Simulation summary

* GaB₃N₂As₂ in P3m1, trigonal: GGA-PBEsol theoretical Eg 0.0 eV
* niobium monophosphide (NbP) in P6̄m2, hexagonal, -0.75% equibiaxial strain in (0001): GGA-PBEsol theoretical Eg 0.0 eV [experimental value: unstrained NbP (I41md): band gap = 0 eV (a metal, no gap)]
* CuPt-type In₀.₅Ga₀.₅As, ε_biax = +4.5% in the (0001) plane, all other strains zero: PBE+D3(BJ) (remark: doubtful: the gap is so narrow that the bands may be crossed or inverted) theoretical Eg 0.1 eV [experimental value: unstrained In0.5Ga0.5As (alloy, F-43m): band gap = 0.81 eV]
* Cs₂Sn₂Br₃I₃ in Pmmm, orthorhombic, +0.75% equibiaxial strain in (001): HSE06@PBE theoretical Eg 1.0 eV [experimental value: unstrained Cs2Sn2Br3I3 (alloy, Pm-3m): band gap = 1.56 eV (diffuse reflectance)]
* MgCdSSe in Pmm2, orthorhombic: revPBE theoretical Eg 1.7 eV
* ScCu₂GaO₄ in P3̄m1, trigonal, keeping the ScCu₂InO₄ lattice: HSE03 theoretical Eg 1.9 eV
* ThAu₂Al₂ in P4/nmm, tetragonal, -0.75% equibiaxial strain in (110): GGA-PBEsol theoretical Eg 0.0 eV
* ZrHf₂SSe₅ in P3m1, trigonal, ε_[0001] = +0.5%, uniaxial: r2SCAN+rVV10 theoretical Eg 0.6 eV
* ScGaAl₂N₄ in P4mm, tetragonal, ε_[100] = -3%, uniaxial: GGA-PBE theoretical Eg 0.6 eV
* α-Pd₃Mg in I4/mmm, tetragonal: r²SCAN theoretical Eg 0.0 eV
* HfS3 in P21/m, +3% biaxial strain in the (001) plane: PBE0 theoretical Eg 2.9 eV [experimental value: unstrained HfS3 (monoclinic P2_1/m, P21/m): band gap = 2.45 eV (single crystal, UV-VIS absorption)]
* MgZnAl₄O₈ in F4̄3m, cubic: PBE0@PBE theoretical Eg 7.1 eV
* ordered Hf₀.₅Zr₀.₅O₂ in P4̄m2, tetragonal, +0.8% equibiaxial strain in (110): GW (G0W0@PBE) theoretical Eg 5.9 eV
* ordered InSe₀.₅S₀.₅, free-standing 2D crystal, strained +2.4% along both in-plane axes: GGA-PBE theoretical Eg 1.5 eV
* Hf₅SiN₈ in R3̄m, rhombohedral, 15 GPa: HSE06@PBE theoretical Eg 2.1 eV
* BaCaF₂Cl₂ in R3̄m, rhombohedral: SCAN theoretical Eg 3.7 eV